trigonal Al6P2As3Sb (P3m1) was studied in PET-OMat-S (machine-learned potential) (remark: without LO-TO splitting), where its maximum zone-center phonon frequency (no LO-TO splitting) equals 322 cm-1.
In experiments on unstrained GaN (P63mc), the highest zone-centre phonon is 692 cm⁻¹ (300 K, inelastic x-ray scattering). Within DFT (PBEsol), wurtzite GaN (P63mc) (uniaxial [0001] strain of -1.5%, laterally clamped) (remark: without LO-TO splitting) is found to have a maximum zone-center phonon frequency (no LO-TO splitting) of 698 cm-1.
SnSi4C5 (P3m1) was studied in GFN1-xTB (tight binding) (remark: without LO-TO splitting), where its maximum zone-center phonon frequency (no LO-TO splitting) equals 877 cm-1.
rhombohedral Hf2Si (R-3m) was studied in DFT (PBE) (remark: without LO-TO splitting), where its maximum zone-center phonon frequency (no LO-TO splitting) equals 378 cm-1.